Simulation summary

- ordered Si<sub>0.5</sub>Ge<sub>0.5</sub> (C2/c): PET-OMat-S (machine-learned potential) V/N 21.9 Å^3/atom
- ordered Cd<sub>0.5</sub>Zn<sub>0.5</sub>O (Cmmm): BLYP+D3 ΔH<sub>f</sub> -1.51 eV atom⁻¹
- BiSbSeTe2 (P21/m), sheet, 1 layer: r2SCAN+D3(BJ) hole effective mass m<sub>h</sub>* harmonically averaged over directions 0.667 m0
- Ba4SeS3 (Pm-3m): PET-OMat-S (machine-learned potential) VRH shear modulus G 23.28 GPa, isotropic Young's modulus in the Voigt–Reuss–Hill (VRH) scheme 58.47 GPa, maximum phonon frequency at Γ (simulation cell) 160.7 1/cm, BaS–BaSe mixing energy (Fm-3m endmembers as reference) 9.454 meV atom⁻¹, isotropic Poisson ratio (VRH) 0.256, longitudinal wave velocity of the polycrystalline aggregate 4.041 km s⁻¹
- IrPt2PdSi4 (Pm): DFT-PBE ΔH<sub>f</sub> -0.67 eV atom⁻¹
- ordered Ga<sub>0.5</sub>Al<sub>0.5</sub>As (P3m1): DFT-PBEsol lattice parameter a 3.999 Å, lattice parameter c 19.77 Å
- HfNb2CN2 (P-3m1), Zr substituting for Nb, 25% Zr: revPBE electronic DOS in a window of about ±0.4 eV centered on the Fermi energy 0.321 states/eV per atom
- ordered Hf<sub>0.5</sub>Zr<sub>0.5</sub>C (R-3m), (10-10) surface, 5.7-Å-thick slab: PW91 workfunction 3.96 eV
- Sc3BiO4S2 (Amm2): DFT-PBEsol ρ 5.324 g/cm³, mean nearest-neighbour distance 2.266 Å, lattice parameter a 5.112 Å, cell length b 5.111 Å, lattice parameter c 11.27 Å, mean interatomic distance between bismuth and its 4 nearest neighbouring atoms 2.276 Å
- hexagonal gallium(III) nitride, Al<sub>Ga</sub> defect, 1 out of 18: LAK (remark: doubtful: it includes the strain energy of another functional's geometry) energy of substitution -1.81 eV
- 3R-tantalum(IV) sulfide, 2D sheet, 1L: PBE+rVV10L workfunction 5.94 eV [expt.: TaS2 (P63/mmc): work function 5.6 eV]
- ordered Si<sub>2.5</sub>Ge<sub>0.5</sub>N<sub>4</sub> (Pm), neutral V<sub>Si</sub> defect (site 5 of 5), 28-atom cell, μ<sub>i</sub> = μ<sub>i</sub>(pure element): DFT-PBE ΔE<sub>f</sub> 11.18 eV
- scandium aluminate (R3c), (11-20) surface, 5.1-Å-thick slab: rigid-ion Morse (force field) E<sub>surf</sub> 2.04 J m⁻²
- NiAgCu<sub>2</sub>Al<sub>2</sub> (P4mm), (110) surface, 6.4-Å-thick slab: DFT-PBE mean nearest-neighbour distance 2.519 Å, film thickness (nucleus to nucleus) 4.530 Å, shortest interatomic contact 2.376 Å
- Sb<sub>2</sub>SeTe<sub>2</sub> (P1), neutral V<sub>Sb</sub> defect (site 6 of 6), 30-atom cell, μ<sub>i</sub> = μ<sub>i</sub>(pure element): PET-MAD-S 1.6+D3(BJ) (machine-learned potential) ΔE<sub>f</sub> 1.27 eV
- TiSn3S7Se, sheet: HSE03 E<sub>vac</sub> − E<sub>CBM</sub> 5.79 eV
- cubic CsO<sub>4</sub>Cl (F-43m): revTPSS (remark: doubtful: it includes the strain energy of another functional's geometry) ΔH<sub>f</sub> -0.60 eV atom⁻¹ [expt.: CsO4Cl (rhomb, Pnma): formation enthalpy -437.2 kJ/mol, or -0.7552 eV/atom (298 K)]
- α-stannous oxide, 2D sheet, 2 layers thick: r2SCAN+rVV10 mean nearest-neighbour distance 2.221 Å, vertical distance between the top and bottom atoms 7.183 Å, mean interlayer d-spacing 4.842 Å
- Pt<sub>3</sub>TeSe<sub>5</sub> (P3m1), neutral V<sub>Pt</sub> defect (site 2 of 3), supercell size: 36 atoms: PBE+D3(BJ) electronic DOS in a window of about ±0.4 eV centered on the Fermi energy 0.330 states/eV per atom
- In5As3Sb2 (I-4m2), (100) surface, 8.9 Å film: DFT (LDA) E<sub>vac</sub> − E<sub>CBM</sub> 4.18 eV
- B2 nickel monoaluminide (Pm-3m), (110) surface, 4.1-Å-thick slab: DFT-PBE electronic DOS in a window of about ±0.2 eV centered on the Fermi energy 0.741 states/eV per atom
- IrPdGe (P4/nmm), (100) surface, 5.7-Å-thick slab: DFT-PBEsol electronic DOS in a window of about ±0.2 eV centered on the Fermi energy 0.798 states/eV per atom
- NiCu<sub>3</sub>Al<sub>4</sub> (P4/mmm), In<sub>Al</sub> defect (14-fold site), with 25% indium: DFT (LDA) electronic DOS in a window of about ±0.4 eV centered on the Fermi energy 0.240 states/eV per atom
- Ge2STe (Cm), (010) surface, 12.1 Å film: DFT-HSE06 calculated band-gap energy 1.38 eV
- Ba<sub>2</sub>F<sub>2</sub>BrCl (P4mm): DFT-r2SCAN calculated largest spacing between adjacent energy levels near the Fermi level 5.607 eV, calculated occupied-unoccupied gap 5.607 eV
- AgBP<sub>2</sub>S<sub>6</sub> (C2), 2D sheet, 2 layers thick: HSE06@PBE calculated band-gap energy 2.20 eV
- 2H-tin(IV) sulfide (P-3m1), 2D sheet, 3 layers thick: PBE+D3(BJ) hole effective mass m<sub>h</sub>* harmonically averaged over directions 1.969 m0
- LaY<sub>3</sub>N<sub>4</sub> (Pm-3m): DFT-PBE ΔH<sub>f</sub> -1.56 eV atom⁻¹
- ordered GaSe<sub>0.25</sub>S<sub>0.75</sub> (Cm), 2D sheet, 2 layers thick: HSE03 calculated E<sub>g</sub>^dir 2.674 eV
- InAlN2 (Pna21), (010) surface, 6.6 Å film: DFT-PBEsol E<sub>surf</sub> 1.86 J m⁻²
- rutile chromium dioxide (P4<sub>2</sub>/mnm), Fe<sub>Cr</sub> defect, with 25% iron: DFT-HSE06 total spin magnetic moment of the cell 8 μ_B, largest local magnetic moment (spin contribution) 2.189 μ_B
- Mg<sub>2</sub>AsCl (R-3m): DFT-PBE V/N 22.0 Å^3/atom